Computed values

AlN by PET-OMAD-S+D3(BJ) (machine-learned potential) => mean atomic volume 10.3 Å³ per atom [expt.: volume 10.43 Å³/atom (diffraction)]
4H-Au in P6_3/mmc by EAM (force field) => mean atomic volume 17.0 Å³ per atom [expt.: Au (Fm-3m): volume 16.96 Å³/atom (diffraction)]
W2TaMo in P4mm by PBE => mean atomic volume 16.4 Å³ per atom
AlCaSiH in P3m1 by LDA => mean atomic volume 16.2 Å³ per atom